Computed values

We ran r²SCAN on La3Rh (No. 63) and found that its K0 is 28 GPa.
We ran r²SCAN on In3AsS2 (Immm) and found that its K0 is 67 GPa.
When LaCu3Au2 (No. 191) is calculated with r²SCAN, the K0 is 116 GPa.
When CN (No. 58) is calculated with r²SCAN, the K0 is 361 GPa. Measurements on it find a bulk modulus of 365 GPa (single crystal, single-crystal XRD on decompression).
We ran r²SCAN on Sr2CuIn3 (No. 8) and found that its K0 is 43 GPa.
When selenium disulphide (SeS2) (No. 1) is calculated with r²SCAN+rVV10, the K0 is 10 GPa.
When BaPdSeO6 (No. 149) is calculated with r²SCAN, the K0 is 108 GPa.
We ran r²SCAN on NiIrSi (No. 216) and found that its K0 is 233 GPa.
When MnFeIr4Ga2 (No. 123) is calculated with r²SCAN, the K0 is 248 GPa.
We ran r²SCAN on Mg2PtSi2 (No. 12) and found that its K0 is 104 GPa.
We ran r²SCAN on La2Zn7Ge (No. 115) and found that its K0 is 78 GPa.
We ran r²SCAN on ScAl3N4 (No. 8) and found that its K0 is 187 GPa.
When SrMg5Au2 (No. 71) is calculated with r²SCAN, the K0 is 47 GPa.
We ran r²SCAN+U on SrBi3Fe3TiO12 (No. 146) and found that its K0 is 117 GPa.
We ran r²SCAN+U+rVV10 on Ba2CoCl6 (No. 14) and found that its K0 is 40 GPa.
When ScU3O10 (No. 2) is calculated with r²SCAN+U, the K0 is 128 GPa.